At the WC level, cubic Sr4TeS3 (space group Pm-3m, No. 221) (remark: doubtful: it includes the strain energy of another functional's geometry) shows an energy of mixing from SrS and SrTe in the Fm-3m structure of 85.03 meV/atom.
At the DFT-PBEsol level, hexagonal SiGe (space group P-6m2, No. 187) shows a bulk modulus of 81 GPa.
According to DFT-PBEsol, TiTaCN (space group P4/mmm) has a volume of 10 Å³/atom.
According to DFT-PBEsol, cubic LaIn3 (space group Pm-3m, No. 221) has a lattice constant a of 4.704 Å, a density of 7.709 g/cm³ and a mean distance to the nearest neighbour of 3.327 Å. Measurements on it find a = 4.739 Å.
According to DFT (LDA), tetragonal BaO2 (space group I4/mmm, No. 139) has an electron effective mass of 0.54 m_e.
According to PET-OMAD-S+D3(BJ) (machine-learned potential), cubic BaF2 (under 4 GPa) has a mean lattice thermal conductivity at 300 K of 14.25 W/(m K) and a mean lattice thermal conductivity at 300 K with a single isotope of each element of 14.33 W/(m K). When BaF2 (Fm-3m) at ambient pressure is measured, the thermal conductivity is 0.109 W/(cm K) (single crystal, 305 K).
According to DFT-r2SCAN, CsCl-type SrCd ([001], [110] shear strain component = +3.38%) has a computed band gap of 0.0 eV.
According to rev-vdW-DF2, cubic Ti3Sb (space group Pm-3n, No. 223) has a density of states within about 0.2 eV of the Fermi level of 1.668 states/eV per atom.
According to DFT-PBE, tetragonal B2NAs (space group P-4m2, No. 115) (biaxial ε_∥ = -1%, (100) plane) has an energy relative to the unstrained cell of 3.019 meV/atom and a mean in-plane stress, positive in tension of -5.138 GPa.
According to SevenNet-0 (machine-learned potential), tetragonal HfZrN2 (space group P4/nmm, No. 129) has a volume of 12 Å³/atom.
According to PET-OMat-S (machine-learned potential), AlB2-type MgB2 (space group P6/mmm, No. 191) (biaxial ε_∥ = -2.4%, (11-20) plane) has a volume of 9 Å³/atom. In the lab, unstrained MgB2 (P6/mmm) shows a volume of 9.68 Å³/atom (diffraction).
According to DFT-PBEsol, pyrite-type AuSb2 has a volume of 25 Å³/atom. Experiment gives it a volume of 24.60 Å³/atom (diffraction).
At the LAK level, trigonal AlTaCN (space group P3m1, No. 156) shows a computed band gap of 0.0 eV.
At the GW (G0W0@PBE) level, half-Heusler ScPtSb (space group F-43m, No. 216) shows a computed smallest direct gap of 0.918 eV.
At the DFT-PBEsol level, epsilon-TiH2 (space group I4/mmm) shows a lattice constant a of 3.176 Å, a lattice constant c of 4.139 Å, a density of 3.967 g/cm³, a mean distance to the nearest neighbour of 1.895 Å, a shortest distance from Ti to its first shell of neighbours of 1.895 Å and a longest distance from Ti to its first shell of neighbours of 1.895 Å. Experiment gives it a = 4.44 Å (ε, face-centred tetragonal, face-centred tetragonal cell, cathodically formed hydride layer) and a density of 3.91 g/cm³ (face-centred tetragonal).
According to DFT-PBE, Ta2GeSi3 (space group P4mm) (on the lattice of W2GeSi3) has a density of states within about 0.2 eV of the Fermi level of 0.265 states/eV per atom.